First-principles data

Compound & Symmetry & Case & Method & Remark & Formation energy [eV per atom] & measured \\
\hline
SnBiSbTe$_{4}$ & P2, No. 3 & - & DFT (PBE) & - & -0.12 & - \\
tantalum(IV) sulfide & R-3m, No. 166 & - & DFT-LDA & doubtful: it includes the strain energy of another functional's geometry & -1.19 & TaS2 (phase not stated): formation enthalpy = -354 kJ/mol (298.15 K) \\
ordered Mg$_{0.5}$Cd$_{0.5}$ScV & Cmmm, No. 65 & - & DFT (PBEsol) & - & 0.13 & - \\
ordered Ga$_{0.5}$Al$_{0.5}$Sb & Pmc2$_{1}$, No. 26 & - & DFT (PBEsol) & - & -0.10 & - \\
ordered Sr$_{2.5}$Ca$_{0.5}$NbO$_{4}$ & I4/mmm, No. 139 & - & DFT (PBE) & doubtful: it includes the strain energy of another functional's geometry & -2.12 & - \\
AIS & P3m1, No. 156 & - & PET-OMat-S (machine-learned potential) & - & -0.36 & - \\
MoCrAl & I4mm, No. 107 & - & PW91 & doubtful: it includes the strain energy of another functional's geometry & -0.07 & - \\
NaLiI6O16 & P-4 & - & DFT (r2SCAN) & - & -0.59 & - \\
Ru$_{2}$Rh & C2/m, No. 12 & - & SevenNet-0 (machine-learned potential) & - & 0.01 & - \\
ordered Ga$_{0.5}$Al$_{0.5}$P$_{0.875}$As$_{0.125}$ & P3m1, No. 156 & - & DFT (PBEsol) & - & -0.46 & - \\
Nd$_2$AlGaO$_6$ & R-3 & - & DFT (PBEsol) & - & -3.04 & - \\
Fe$_{2}$CoCu & Pmmm, No. 47 & - & revPBE & doubtful: it includes the strain energy of another functional's geometry & 0.08 & - \\
ThGe2 & I41/amd & - & r2SCAN+SOC & doubtful: it includes the strain energy of another functional's geometry & -0.55 & - \\
B33 ZrNi & - & - & DFT (PBEsol) & doubtful: it includes the strain energy of another functional's geometry & -0.45 & formation enthalpy = -101 kJ/mol (298 K, direct synthesis calorimetry) \\
ordered Cd$_{0.5}$Hg$_{0.5}$Te & R3m, No. 160 & - & rSCAN & doubtful: it includes the strain energy of another functional's geometry & -0.37 & - \\
CoNi$_{3}$Ag$_{4}$Cu$_{8}$ & P3m1, No. 156 & - & DFT (r2SCAN) & - & 0.19 & - \\
ordered Rb$_{0.75}$Na$_{0.25}$LiO & Pm, No. 6 & - & SevenNet-0 (machine-learned potential) & - & -1.38 & - \\
TiVO$_{4}$ & Pc, No. 7 & - & PBE+rVV10L & doubtful: it includes the strain energy of another functional's geometry & -2.75 & - \\
Fe$_{5}$Co$_{2}$MnPtNi & Pm, No. 6 & - & DFT (PBEsol) & doubtful & 0.03 & - \\
VReSe$_{3}$S & - & sheet & DFT (PBE) & - & -0.64 & - \\
Li$_{2}$ZnSi$_{3}$ & P3m1, No. 156 & - & PET-OMat-S (machine-learned potential) & - & -0.14 & - \\
ordered CaGeSe$_{1.5}$Te$_{1.5}$ & Cm, No. 8 & - & DFT (PBEsol) & - & -0.65 & - \\
Cd2Mn3O8 & P63mc & - & DFT (PBE) & - & -1.49 & - \\
ordered HfPtSe$_{3.5}$S$_{0.5}$ & - & sheet & PW91 & doubtful: it includes the strain energy of another functional's geometry & -0.82 & - \\
TiPtSi$_{2}$ & Pmn2$_{1}$, No. 31 & - & DFT (PBE) & doubtful: it includes the strain energy of another functional's geometry & -0.56 & - \\
In$_{6}$Se$_{5}$S & Cm, No. 8 & - & PBE+D3(BJ) & - & -0.50 & - \\
LuLaTe$_{6}$ & Amm2, No. 38 & - & PET-MAD-S 1.6 (machine-learned potential) & doubtful: it includes the strain energy of another functional's geometry & -1.07 & - \\
alpha-tin(II) sulfide & Pnma, No. 62 & sheet, 1L & r2SCAN+rVV10 & - & -0.44 & - \\
magnesium arsenide & Pn-3m, No. 224 & - & PBEsol+D3(BJ) & - & -0.41 & Mg3As2 (phase not stated): formation enthalpy = -371.5 kJ/mol, or -0.7701 eV/atom (298 K) \\
Li$_{4}$CaB$_{2}$O$_{6}$ & Pnnm, No. 58 & - & revPBE+D3(BJ) & doubtful: it includes the strain energy of another functional's geometry & -2.50 & - \\
ordered Mg$_{0.5}$Zn$_{0.5}$O & Pmn2$_{1}$, No. 31 & - & SevenNet-l3i5 (machine-learned potential) & - & -2.04 & - \\
C49 hafnium disilicide & Cmcm, No. 63 & - & BLYP & doubtful: it includes the strain energy of another functional's geometry & -0.27 & - \\